DFT results

[PET-OMat-S (machine-learned potential)] yttrium tantalate (YTaO4) in P-4m2: atomic volume = 11.7 Å³/atom; vs experimental value: YTaO4 (P2/c): volume = 12.25 Å³/atom (diffraction)
[PBE] CdZnSSe in P3m1: ΔH_f = -0.65 eV/atom
[PBE] C1 Re2 Si1 Y1 in Cmcm, under biaxial strain of +2% in the (001) plane, other dimensions fixed: average distance from each atom to its closest neighbor = 2.231 Å, shortest bond length from Re to its first coordination sphere = 1.965 Å, maximum distance from Re to its first-shell neighbors = 1.965 Å
[PBEsol] Co5Ge2Si3 in C2/m, +1.5% biaxial strain in the (001) plane: length of lattice vector a = 12.93 Å, cell length b = 3.916 Å, unit cell dimension c = 4.757 Å, calculated density = 7.759 g cm⁻³, average distance from each atom to its closest neighbor = 2.334 Å, shortest bond length from Ge to its first coordination sphere = 2.311 Å
[r²SCAN] Ge1 O4 Pb1 Rb2 in C2 (remark: doubtful): orientationally averaged effective hole mass (harmonic average) = 3.367 m_0
[GFN1-xTB (tight binding)] Co2 Ni1 Ru1 Si8 in Pmmm, +2.4% shear, axes [010] and [100] (remark: doubtful: it relaxed to a cell whose proportions differ from the given one's by over 8%): strain energy E_s = 1.165 meV per atom, shear stress σ_s = 1.040 GPa
[LDA] Co3 Ge1 Ni3 Si2 in Pm, constrained to the Pd3Ni3GeSi2 lattice: computed band gap = 0.00 eV
[rev-vdW-DF2] Se1 Sn1 Te3 W1 in P3m1, external pressure of 1 GPa: atomic volume = 26.5 Å³/atom
[LDA] As1 Na1 Zn1 in P4/nmm, (001) in-plane biaxial strain of +1.5%: atomic volume = 19.3 Å³/atom
[PBEsol] Ni1 Ru5 in P-6m2, constrained to the Ru5Pt lattice: average distance from each atom to its closest neighbor = 2.645 Å, average of the 12 shortest interatomic distances from the Ni site = 2.672 Å
[HSE06@PBE] Cs2 O3 Pb1 in Cmcm, under biaxial strain of +3% in the (001) plane, other dimensions fixed: computed band gap = 2.76 eV
[PBE+D3(BJ)] S2 Se2 V1 Zr1 in P-3m1: atomic volume = 20.0 Å³/atom
[PBE0] Mo1 O9 W2 in Cmmm: computed band gap = 1.98 eV
[HSE06@PBE] Al1 Ga2 Sb3 in Imm2: computed minimum direct energy gap = 1.144 eV
[PBE] ordered ZnS0.5Se0.5 in P3m1, (0001) in-plane biaxial strain of -4.5%: relative change in the (0001) interplanar spacing = 2.684 %
[PBEsol] Al6 As3 P2 Sb1 in P3m1: atomic volume = 18.2 Å³/atom
[PBEsol] cubic SrHfO3 in Pm-3m (remark: doubtful): lowest optical phonon frequency at Γ (imaginary shown as negative) = -51.27 1/cm
[r²SCAN] Al4 S1 Se2 Te1, 2D slab (remark: doubtful): VBM depth below vacuum = 5.71 eV
[PBEsol] As1 Bi1 Na6 in P-6m2: length of lattice vector a = 5.234 Å, unit cell dimension c = 9.304 Å, calculated density = 3.174 g cm⁻³, average distance from each atom to its closest neighbor = 2.999 Å
[SCAN] Co1 Ni6 Pt1 in P4/mmm: computed band gap = 0.00 eV
[PBE] Mg1 S3 Zn2 in Pmm2: calculated density = 3.292 g cm⁻³, average distance from each atom to its closest neighbor = 2.377 Å, length of lattice vector a = 3.906 Å, cell length b = 11.73 Å, unit cell dimension c = 5.531 Å, average of the 4 shortest interatomic distances from the S site = 2.395 Å
[PET-OMAD-S (machine-learned potential)] O5 Ti1 W1 in Amm2, (001) in-plane biaxial strain of -2.4%: atomic volume = 12.6 Å³/atom
[PBE] ordered Sc0.5Ga0.5N in P3m1: ΔH_f = -0.97 eV/atom
[PET-OMAD-S (machine-learned potential)] beta-tin silicon in I4_1/amd: atomic volume = 15.0 Å³/atom; vs experimental value: Si (Fd-3m): volume = 20.02 Å³/atom (298 K, diffraction)